A freestanding sheet of CoCl2 was studied in r²SCAN, where its CBM depth below vacuum equals 5.40 eV.

Within PET-OMat-S (machine-learned potential), tetragonal W2PtSi5 (P4/mmm, No. 123) (remark: without LO-TO splitting) is found to have an ω_max(Γ) of 301 cm^-1.

Within PBEsol, LiMg6MnO8 (P4/mmm) is found to have an electronic density of states near the Fermi level (within about 0.4 eV) of 0.046 states/eV per atom, a near-EF spin polarization of 46.47 % and a maximum local spin moment of 3.165 Bohr magnetons.

Within LDA, a freestanding sheet of TaInPCl (remark: doubtful) is found to have a CBM depth below vacuum of 4.30 eV.

MnCo7 (P4/mmm) (+1% biaxial strain in the (001) plane) was studied in PBEsol, where its volume per atom equals 10.8 Å^3/atom.

Within PBE+U, FeZrVO6 (C2/m) is found to have a heat of formation of -2.55 eV per atom.

Within vdW-DF2, cubic YRuBi (F-43m, No. 216) is found to have a heat of formation of -0.28 eV per atom.

rhombohedral GaSb (R-3m, No. 166) (at 2 GPa) was studied in r²SCAN, where its volume per atom equals 28.0 Å^3/atom.

Within PBE, monoclinic Cu2PbO2 (C2/c, No. 15) (under biaxial strain of -0.75% in the (010) plane) is found to have a me* of 0.43 m₀.

monoclinic GeSi3O8 (C2, No. 5) (uniaxial ε_[010] = -1.5%, ε⊥ = 0) was studied in RPBE, where its hole conductivity effective mass (directional harmonic mean) equals 2.460 m₀, its energy difference ΔE with respect to the unstrained lattice equals 0.784 meV per atom and its uniaxial normal stress (compression negative) equals -0.773 GPa.

Within PBEsol, hexagonal Ru3Ni (P-6m2, No. 187) is found to have a volume per atom of 12.7 Å^3/atom.

gray antimony (Sb) was studied in WC, where its lowest ω_opt(Γ) (< 0 if imaginary) equals 92.02 cm^-1.

In experiments on NiGe (Pnma), a = 5.4, b = 3.45, c = 5.85 Å (powder, X-ray diffraction, on the paper's own axes). orthorhombic NiGe (Pnma, No. 62) ([001] axis strained uniaxially by -1.5%) was studied in LDA, where its lattice constant a equals 5.258 angstrom, its length of lattice vector b equals 3.447 angstrom, its length of lattice vector c equals 5.588 angstrom, its D_calc equals 8.611 g/cm^3, its average distance from each atom to its closest neighbor equals 2.296 angstrom and its shortest Ge–neighbor distance in the first coordination shell equals 2.296 angstrom.

rhombohedral MgFeO3 (R-3, No. 148) was studied in PBEsol, where its electronic density of states near the Fermi level (within about 0.2 eV) equals 0.558 states/eV per atom, its near-EF spin polarization equals -100 % and its maximum local spin moment equals 1.583 Bohr magnetons.

Within PW91, TiSiO4 (R-3m) is found to have a theoretical bandgap of 3.25 eV.

As measured, unstrained GaN (P63mc) has a volume of 11.52 Å³/atom (diffraction). Within GFN1-xTB (tight binding), GaN ([1-100] axis strained uniaxially by -2.4%) is found to have a volume per atom of 12.8 Å^3/atom.

Within non-SCC DFTB (tight binding), hexagonal SiC (P63/mmc, No. 194) ([11-20] axis strained uniaxially by +1%) is found to have an energy difference ΔE with respect to the unstrained lattice of 1.445 meV per atom and a uniaxial normal stress (compression negative) of 3.949 GPa.

Within PBE+D3(BJ), monoclinic Sb4Se3Te3 (C2/m, No. 12) (at 1.5 GPa) is found to have a lattice constant a of 19.54 angstrom, a length of lattice vector b of 4.121 angstrom, a length of lattice vector c of 7.068 angstrom, a D_calc of 6.497 g/cm^3, an average distance from each atom to its closest neighbor of 2.868 angstrom and a shortest Te–neighbor distance in the first coordination shell of 2.952 angstrom.

TaNbP2 (Pmm2) (-1% uniaxial strain along [100]) was studied in LDA, where its electronic density of states near the Fermi level (within about 0.2 eV) equals 0.179 states/eV per atom, its energy difference ΔE with respect to the unstrained lattice equals 1.141 meV per atom and its uniaxial normal stress (compression negative) equals -2.341 GPa.

Within PBE+U, monoclinic Li2MnPtO4 (P2/c, No. 13) is found to have a net magnetization of 0.00 μB per atom.

Pd6AlBi (P4/mmm) was studied in r²SCAN (remark: doubtful), where its electronic density of states near the Fermi level (within about 0.2 eV) equals 0.270 states/eV per atom.

Within MACE-MPA-0 (machine-learned potential), trigonal Zr2HfCN2 (P3m1, No. 156) is found to have an isotropic shear modulus μ (Hill approximation) of 162.2 GPa, an E_Hill of 402.7 GPa, an elastic stiffness constant C11 of 472.5 GPa, an elastic stiffness constant C12 of 149.2 GPa, an elastic stiffness constant C13 of 163.9 GPa and an elastic stiffness constant C33 of 436.9 GPa.

tetragonal La2MnSb4 (P-4m2, No. 115) (shear strain of +5.4% between the [100] and [001] directions) was studied in PBEsol, where its electronic density of states near the Fermi level (within about 0.4 eV) equals 0.478 states/eV per atom, its maximum local spin moment equals 3.178 Bohr magnetons, its energy difference ΔE with respect to the unstrained lattice equals 7.638 meV per atom and its shear stress τ equals 1.717 GPa.

Within PBE, tetragonal K3NbO8 (I-42m, No. 121) is found to have a me* of 2.48 m₀.

Within WC, a freestanding sheet of InGaS2 is found to have a me* of 0.21 m₀.

In experiments on MnTe (P63/mmc), the ordered moment is 4.35 μB (single crystal, for Mn, single-crystal neutron diffraction at 90 K). cubic MnTe (Fm-3m, No. 225) (ferromagnetic order) was studied in PBEsol, where its electronic density of states near the Fermi level (within about 0.4 eV) equals 0.756 states/eV per atom, its near-EF spin polarization equals -36.94 % and its maximum local spin moment equals 3.939 Bohr magnetons.

As measured, MgCl2 (R-3m) has a band gap of 9.2 eV. Within GW (G₀W₀@PBE), alpha-MgCl2 (R-3m, No. 166) is found to have a theoretical direct gap Eg,dir of 8.140 eV.

Within PET-OMat-S (machine-learned potential), orthorhombic PbCdSSe (Pmm2, No. 25) is found to have an isotropic shear modulus μ (Hill approximation) of 15.26 GPa and an E_Hill of 38.91 GPa.

Within PET-OMAD-S (machine-learned potential), tetragonal CuIn (P4/mmm, No. 123) (relaxed from Cmmm) is found to have a volume per atom of 16.6 Å^3/atom.

When unstrained MgO (rock-salt, Fm-3m) is measured, the band gap is 8.0 eV (approximate value). MgO (Fm-3m) (-2.4% biaxial strain in the (001) plane, other dimensions held) was studied in HSE06@PBE, where its theoretical bandgap equals 6.71 eV.

In experiments on MgZnO2 (alloy, P63mc), the band gap is 4.5 eV (film). Within PBE0@PBE, tetragonal MgZnO2 (P4/mmm, No. 123) (under biaxial strain of -1.5% in the (001) plane) is found to have a theoretical direct gap Eg,dir of 5.360 eV.

rhombohedral ZrSiC2 (R3m, No. 160) was studied in PET-OMAD-S+D3(BJ) (machine-learned potential), where its heat of formation equals 0.04 eV per atom.